Within GGA-PBEsol, gamma-TiCu [P4/nmm] (+3% biaxial strain in the (001) plane) is found to have a lattice parameter a of 3.170 angstrom, a c lattice constant of 5.663 angstrom, a volumetric mass density of 6.501 g/cm³, an average nearest-neighbor distance of 2.603 angstrom, a minimum distance from Ti to its nearest neighbors of 2.627 angstrom and a d_max from Ti to its first coordination shell of 3.170 angstrom. In experiments on unstrained TiCu (amorphous), the density is 6.25 g/cm³. In experiments on unstrained TiCu (γ, B11, P4/nmm), a = 3.107, c = 5.919 Å.

KLiTe [P4/nmm] was studied in DFT-LDA, where its cell volume per atom equals 28 Å^3/atom. Experimentally, it has a volume of 30.12 Å³/atom (diffraction).

Within PET-OMAD-S (machine-learned potential), scheelite-type NaO4I [I41/a] is found to have a Hill-averaged shear modulus GH of 11.83 GPa, a modulus of elasticity (Hill average) of 31.11 GPa, an elastic constant C11 of 48.31 GPa, an elastic constant C12 of 22.22 GPa, an elastic constant C13 of 18.24 GPa and an elastic constant C33 of 39.69 GPa.

Within DFT-LDA, Ba2N [R-3m] (+2% isotropic strain within the (0001) plane) is found to have an average DOS within approximately ±0.2 eV of the Fermi level of 0.665 states/eV per atom and a Fermi velocity averaged over the Fermi surface of 2.744 10⁵ m/s.

Within GFN1-xTB (tight binding), cubic BAs (at 7.5 GPa) is found to have a direction-averaged hole mass mh (harmonic mean) of 0.203 m0.

Within PET-MAD-S 1.6 (machine-learned potential), MgBe2N2 [P-3m1] (+1% uniaxial deformation along [0001]) is found to have a cell volume per atom of 8 Å^3/atom. Experimentally, unstrained MgBe2N2 (P-3m1) has a volume of 7.70 Å³/atom (diffraction).

rock-salt LiCl [Fm-3m] was studied in GGA-PBE, where its calculated band-gap energy equals 6.2 eV. When it is measured, the band gap is 9.4 eV.

CdAs2O6 [P-31m] (+2.25% uniaxial deformation along [0001]) was studied in GGA-PBEsol, where its softest optical mode frequency at q = 0 (negative if unstable) equals 122.4 cm^-1, its lattice thermal conductivity (κxx + κyy + κzz)/3 at 300 K equals 9.002 W/mK, its lattice contribution to the thermal conductivity normal to the c axis at 300 K equals 11.31 W/mK and its direction-averaged lattice contribution to the thermal conductivity at 300 K with every element isotopically pure equals 9.114 W/mK.

ordered Na0.25Li0.75Cl [Pm-3m] was studied in GGA-PBEsol, where its cell volume per atom equals 18 Å^3/atom.

Al3BN2P2 [P-4m2] was studied in DFT-LDA, where its formation enthalpy equals -0.9 eV atom⁻¹.

Within r²SCAN, Ge3Si [P-4m2] (-3% biaxial strain in the (001) plane) is found to have a strain energy per atom of 20.08 meV/atom and a mean in-plane normal stress in the tension-positive convention of -5.088 GPa.

Within GGA-PBEsol, BH3 [Pm-3m] is found to have a volumetric mass density of 1.048 g/cm³, an average nearest-neighbor distance of 1.399 angstrom, a lattice parameter a of 2.799 angstrom and a ⟨d⟩ from the B site to its 6 NNs of 1.399 angstrom. As measured, BH3 (phase not stated) has a density of 0.577 g/cm³ (90 K, solid diborane).

rock-salt SnAs [Fm-3m] (+2% uniaxial strain along [001]) was studied in GGA-PBEsol, where its average DOS within approximately ±0.2 eV of the Fermi level equals 0.319 states/eV per atom, its Fermi velocity averaged over the Fermi surface equals 14.74 10⁵ m/s, its polarization-averaged intraband plasma energy equals 8.821 eV, its Drude plasma frequency for light polarized in the basal plane equals 8.916 eV, its ħω_p,c equals 8.627 eV and its ρ0λ averaged over transport directions equals 9.304 10⁻¹⁶ Ω m².

ordered LiZn0.5Cd0.5As [P-4m2] was studied in PET-OMAD-S (machine-learned potential), where its isotropic aggregate VS equals 2.624 km s⁻¹ and its Debye temperature derived from elastic moduli equals 327.1 K.

NaCl-type YAs (-3% isotropic strain within the (001) plane) was studied in GGA-PBEsol (remark: doubtful), where its Drude plasma frequency for light polarized in the basal plane equals 2.844 eV.

KNa2CuO2 [I4mm] (at 12 GPa) was studied in r²SCAN, where its lattice parameter a equals 4.341 angstrom, its c lattice constant equals 8.668 angstrom, its volumetric mass density equals 3.671 g/cm³, its average nearest-neighbor distance equals 2.042 angstrom, its minimum distance from O to its nearest neighbors equals 1.753 angstrom and its d_max from O to its first coordination shell equals 1.753 angstrom.

Within GGA-PBEsol, InBNSb [R3m] is found to have an average DOS within approximately ±0.2 eV of the Fermi level of 0.137 states/eV per atom, a Hill-averaged shear modulus GH of 48.49 GPa, a modulus of elasticity (Hill average) of 124.5 GPa, an elastic constant C11 of 180.6 GPa, an elastic constant C12 of 61.92 GPa and an elastic constant C13 of 40.84 GPa.

B1 ZnO was studied in GGA-PBE, where its Poisson's ratio (Hill) equals 0.336, its isotropic aggregate VP equals 6.129 km s⁻¹, its isotropic aggregate VS equals 3.047 km s⁻¹ and its Debye temperature derived from elastic moduli equals 470.2 K. When ZnO (P63mc) is measured, the longitudinal speed of sound is 6340 m/s and the transverse speed of sound is 2.945 km/s (300 K). When ZnO (hexagonal, P63mc) is measured, the Poisson's ratio is 0.358 (polycrystal, 293 K). When ZnO (wurtzite, P63mc) is measured, the Debye temperature is 416 K (extrapolated to 0 K).

L12 Pd3Sn [Pm-3m] was studied in PET-OMAD-S (machine-learned potential), where its Hill-averaged shear modulus GH equals 63.55 GPa, its modulus of elasticity (Hill average) equals 169.4 GPa, its elastic constant C11 equals 235.3 GPa, its elastic constant C12 equals 136.1 GPa, its elastic constant C44 equals 75.03 GPa and its Poisson's ratio (Hill) equals 0.333.

Within GGA-PBEsol, rock-salt LiF (at 6 GPa) is found to have a cell volume per atom of 8 Å^3/atom. In the lab, LiF (Fm-3m) at ambient pressure shows a volume of 8.17 Å³/atom (diffraction).

Within PET-OMAD-S (machine-learned potential), CuAl3 [P4/mmm] (remark: without LO-TO splitting) is found to have a highest optical phonon frequency at Γ of 283 cm^-1.

Within GGA-PBEsol, 2H-SiC (at 20 GPa) is found to have a Hill-averaged shear modulus GH of 194.9 GPa, a modulus of elasticity (Hill average) of 479.8 GPa, an elastic constant C11 of 599.2 GPa, an elastic constant C12 of 182.1 GPa and an elastic constant C13 of 115.0 GPa. When SiC (hexagonal (α), P63mc) at ambient pressure is measured, the shear modulus is 168.3 GPa (293 K). When SiC (α, P63mc) at ambient pressure is measured, the Young's modulus is 490 GPa (single crystal, whisker, tensile modulus along whisker axis).

rock-salt CaS [Fm-3m] (at 2 GPa) was studied in PW91, where its electron effective mass equals 0.41 m0.

Within GGA-PBE, TaMoCO [P3m1] (on the lattice of TaMoCN) is found to have an average DOS within approximately ±0.2 eV of the Fermi level of 0.513 states/eV per atom and a Fermi velocity averaged over the Fermi surface of 4.071 10⁵ m/s.

Within PBEsol+SOC, LaAgPb2 [P4/nmm] is found to have a calculated band-gap energy of 0.0 eV.

Within GGA-PBEsol, C [Fd-3m] ((001) in-plane biaxial strain of +2%, no out-of-plane cell relaxation) is found to have an electron effective mass of 0.40 m0. In the lab, unstrained C (diamond, Fd-3m) shows an electron mass of 0.386 m_e (single crystal, conductivity, time-resolved cyclotron resonance).

Within DFT-LDA, rock-salt PbTe (at 3 GPa) is found to have a Poisson's ratio (Hill) of 0.273, an isotropic aggregate VP of 3.438 km s⁻¹, an isotropic aggregate VS of 1.920 km s⁻¹ and a Debye temperature derived from elastic moduli of 203.4 K. In experiments on PbTe (NaCl type, Fm-3m) at ambient pressure, the longitudinal speed of sound is 2900 m/s and the transverse speed of sound is 1600 m/s. In experiments on PbTe (rock salt, Fm-3m) at ambient pressure, the Poisson's ratio is 0.28 (ultrasonic sound velocity) and the Debye temperature is 130 K (300 K).

Within PET-OMAD-S (machine-learned potential), antifluorite Li2S [Fm-3m] is found to have a cell volume per atom of 15 Å^3/atom. When it is measured, the volume is 15.62 Å³/atom (diffraction).

2H-ZnS (+1.5% isotropic strain within the (0001) plane) was studied in HSE06@PBE, where its calculated band-gap energy equals 3.4 eV. As measured, unstrained ZnS (2H, P63mc) has a band gap of 3.91 eV (2 K, gap at Gamma).

Within r2SCAN+SOC, D019 Ti3Sn [P63/mmc] (remark: doubtful: it includes the strain energy of another functional's geometry) is found to have a formation enthalpy of -0.3 eV atom⁻¹.

Within GGA-PBEsol, marcasite-type FeSe2 (+1% uniaxial deformation along [001]) is found to have a lattice parameter a of 4.707 angstrom, a b of 5.689 angstrom, a c lattice constant of 3.584 angstrom, a volumetric mass density of 7.397 g/cm³, an average nearest-neighbor distance of 2.329 angstrom and a minimum distance from Se to its nearest neighbors of 2.329 angstrom. In experiments on FeSe2 (Pnnm), a = 4.789, b = 5.777, c = 3.579 Å (148 K, diffraction, on the paper's own axes). In experiments on unstrained FeSe2 (marcasite, Pnnm), the density is 7.05 g/cm³ (from X-ray cell).

AuSn3 [Pm-3m] was studied in GGA-PBEsol, where its softest optical mode frequency at q = 0 (negative if unstable) equals 14.82 cm^-1.